crystal	space group	functional	result	observed
SrCO3	R32	RS-DDH	calculated E_gap 8.26 eV	-
TiB	I41/amd	PBEsol+DMFT	highest long-lived on-site d-electron moment in the paramagnetic (PM) phase 0.098 μB; largest instantaneous d-shell moment m_inst 1.576 μB; quasiparticle mass enhancement 1.147	-
BaRuO3	P21/m	MACE-MPA-0 (machine-learned potential)	volume per atom 15.0 Å3/atom	BaRuO3 (R-3m): volume = 13.78 Å³/atom (diffraction)
BaZnSi	P63/mmc	MACE-MPA-0 (machine-learned potential)	formation enthalpy -0.37 eV/atom	-
Ti4S2Se5Te	P3m1	r2SCAN+D3(BJ)	DOS within ~0.4 eV of E_F 0.343 states/eV per atom	-
BeSiSb2	Pmm2	SevenNet-l3i5 (machine-learned potential)	volume per atom 24.6 Å3/atom	-
HgIn7	Fm-3m	WC	calculated E_gap 0.00 eV	-
MgPt8	I4/mmm	EAM (force field)	elastic tensor component C44 70.75 GPa; Voigt-Reuss-Hill Poisson ratio ν_VRH 0.396; longitudinal sound velocity v_l (polycrystalline) 4.038 km s⁻¹; transverse sound velocity v_t of the polycrystalline aggregate 1.673 km s⁻¹; θ_D from the mean sound velocity 227.1 K	-